Sn4AlC2Se in P-6m2, hexagonal / PET-MAD-S 1.6 (machine-learned potential) / Voigt–Reuss–Hill shear modulus: 39.58 GPa / VRH Young's modulus: 99.21 GPa / C11: 122.3 GPa / C12: 40.86 GPa / C13: 36.44 GPa / C33: 131.2 GPa
CoAgCu2 in Pmm2, orthorhombic / PBEsol / total magnetic moment per atom: 0.4 μB per atom
C14H24N2NiO15P4 in C2/c, monoclinic, under 1.5 GPa / rVV10 / lowest Γ-point phonon frequency excluding acoustic modes (imaginary reported as negative): 51.07 1/cm
Ir5Pt3Ni2 in Cm, monoclinic, Cm ordering, 48% unlike pairs / PET-OMat-S (machine-learned potential) / enthalpy of formation: 0.0 eV per atom
ZrMo2SnSe8 in P2/m, at 1 GPa / GFN1-xTB (tight binding) (remark: doubtful: it relaxed to a cell whose proportions differ from the given one's by over 8%) / atomic volume: 20 Å^3/atom
LaSb2O4Cl in P4/mmm, tetragonal / PBEsol / static ε_r: 71
GaSiO3 in P-31m, trigonal / HSE06 / calculated minimum vertical band gap: 5.409 eV / direction-averaged hole mass m_h (harmonic mean): 0.590 mₑ
IrNi3Ge2Si2 in Amm2, orthorhombic / HSE06 / D(E) averaged from about 0.2 eV below to about 0.2 eV above E_F: 0.132 states/eV per atom
NaSrCoH6 in F-43m, cubic / HSE06 / average electron effective mass: 0.75 mₑ
CuAl2O4 in Fd-3m, -1% uniaxial strain along [001] / r2SCAN (remark: doubtful: the cells may differ in a second way, such as a distortion that only some of them made, so their differences needn't come from the stated change) / D(E) averaged from about 0.4 eV below to about 0.4 eV above E_F: 0.257 states/eV per atom / spin polarization near the Fermi level: -90.82 % / maximum local spin moment: 0.704 μB / energy relative to the unstrained structure: -8.605 meV/atom / uniaxial stress σ (positive in tension): 6.183 GPa
Si7C in Pm, monoclinic / r2SCAN / atomic volume: 17 Å^3/atom
RbZnInCl6 in P312, trigonal / SevenNet-0 (machine-learned potential) / lowest Γ-point phonon frequency excluding acoustic modes (imaginary reported as negative): 49.92 1/cm
ZrNb2Si2C5 in P3m1, P3m1 order with 30% unlike pairs / r2SCAN / atomic volume: 13 Å^3/atom
γ-Si3N4 in Fd-3m, cubic, +3% equibiaxial strain in (111) / GFN1-xTB (tight binding) / atomic volume: 9 Å^3/atom [experiment: unstrained Si3N4 (P63/m): volume = 10.42 Å³/atom (diffraction)]
FeIr2 in P-3m1, trigonal, collinear up-up-down state / HSE06 / total magnetic moment per atom: 0.4 μB per atom
AgScSe2 in Ama2, orthorhombic / PBEsol / calculated minimum vertical band gap: 1.006 eV